At the PBE level, PdNi (P-6m2) (spins alternating (10-11) planes) shows a net spin moment of 0.0 Bohr magnetons per atom. At the LDA level, La2MnAlO6 (C2/m) shows a net spin moment of 0.4 Bohr magnetons per atom. According to rSCAN, tetragonal HfRuN₂ (P4/mmm) has a net spin moment of 0.1 Bohr magnetons per atom. At the WC level, RhCo2 (C2/m) shows a net spin moment of 1.3 Bohr magnetons per atom. According to PBE, monoclinic FeCoB (Cm) (+1.6% uniaxial strain along [010]) has a net spin moment of 1.0 Bohr magnetons per atom. As measured, EuO (Fm-3m) has a saturation moment per atom of 3.4 μB (NaCl type, 0 K). At the PBE level, cubic EuO (Fm-3m) shows a net spin moment of 3.5 Bohr magnetons per atom. According to PBEsol, hexagonal EuC₆ (P6₃/mmc) has a net spin moment of 1.0 Bohr magnetons per atom. At the PBE level, monoclinic Ba₂ZrRuO₆ (C2/m) shows a net spin moment of 0.2 Bohr magnetons per atom. According to PBE, trigonal HfVS₄ (P-3m1) (-1% biaxial strain in the (0001) plane) has a net spin moment of 0.2 Bohr magnetons per atom. As measured, SrRuO3 (orthorhombic perovskite, Pnma) has a saturation moment per atom of 0.32 μB (single crystal, magnetization). At the LDA level, cubic SrRuO3 (Pm-3m) (remark: doubtful) shows a net spin moment of 0.2 Bohr magnetons per atom. At the PBE level, YMnBi2 (I4/mmm) (+1.5% biaxial strain in the (100) plane) shows a net spin moment of 1.0 Bohr magnetons per atom. At the PBE level, tetragonal PMnO₃ (P4mm) (at 5 GPa) shows a net spin moment of 0.6 Bohr magnetons per atom. According to PBEsol, trigonal Mn₃HgSeSTe₂ (P3m1) has a net spin moment of 1.8 Bohr magnetons per atom. At the HSE06 level, triclinic H₁₂CuSnN₂O₆ (P-1) (+3% biaxial strain in the (100) plane) shows a net spin moment of 0.0 Bohr magnetons per atom. As measured, MnFeCoNi (fcc, Fm-3m) has a saturation moment per atom of 0.19 μB (as-cast, not at 0 K). According to PBE, orthorhombic MnFeCoNi (Pmmm) has a net spin moment of 2.2 Bohr magnetons per atom. According to PBEsol, MnSnNP (P3m1) (+1% uniaxial strain along [1-100]) has a net spin moment of 0.5 Bohr magnetons per atom. At the PBEsol level, tetragonal RuCoAl₂ (P4/mmm) (on the lattice of RuRhAl2) shows a net spin moment of 0.0 Bohr magnetons per atom. According to r2SCAN, rhombohedral Mn₂SSe (R-3m) (spins ferromagnetic) has a net spin moment of 2.5 Bohr magnetons per atom. In the lab, Ni (Fm-3m) shows a saturation moment per atom of 0.6 μB (bulk). According to AM05, tetragonal Ni (I4/mmm) has a net spin moment of 0.6 Bohr magnetons per atom. According to PBEsol, orthorhombic Zr₂Ni₂ZnGe (Amm2) (+2% uniaxial strain along [010], other dimensions held) has a net spin moment of 0.0 Bohr magnetons per atom. At the LDA level, trigonal Re₂S₃Se (P3m1) shows a net spin moment of 0.0 Bohr magnetons per atom. According to HSE06, rhombohedral Mn₂HfTiO₆ (R3) has a net spin moment of 0.0 Bohr magnetons per atom. At the PBE level, trigonal Ho₂O₂S (P-3m1) shows a net spin moment of 1.6 Bohr magnetons per atom. When Fe3O4 (Fd-3m) is measured, the saturation moment per atom is 0.586 μB (approximate). At the PBE level, magnetite (Fe₃O₄) (remark: not the ground state) shows a net spin moment of 2.0 Bohr magnetons per atom. According to PBEsol, Co3Ni (P2/m) (+1.5% uniaxial strain along [001], other dimensions held) has a net spin moment of 1.4 Bohr magnetons per atom. According to r2SCAN, triclinic PbNiAsO₄ (P-1) has a net spin moment of 0.0 Bohr magnetons per atom. At the PBE level, trigonal Ho₂O₂Se (P-3m1) shows a net spin moment of 1.6 Bohr magnetons per atom. According to PBE, monoclinic Co₂Ag₃Cu (P2/m) (at 4.5 GPa) has a net spin moment of 0.5 Bohr magnetons per atom. At the LDA level, tetragonal Mn₃PtN (P-4m2) (-1.2% biaxial strain in the (001) plane) shows a net spin moment of 0.0 Bohr magnetons per atom. According to PBEsol, Re3Co5 (Pmm2) (-2.4% biaxial strain in the (010) plane) has a net spin moment of 0.6 Bohr magnetons per atom. Experimentally, BiFeO3 (perovskite) has a saturation moment per atom of 0.01 μB (in a saturating field, 5 K, weak ferromagnetism of canted antiferromagnet, epitaxial film, SQUID magnetometry). At the rev-vdW-DF2 level, BiFeO3 (P4mm) (+0.8% biaxial strain in the (001) plane) shows a net spin moment of 0.0 Bohr magnetons per atom. At the PBEsol level, FeCo2Ni4Au (Pmm2) (+2% biaxial strain in the (100) plane, other dimensions held) shows a net spin moment of 1.1 Bohr magnetons per atom.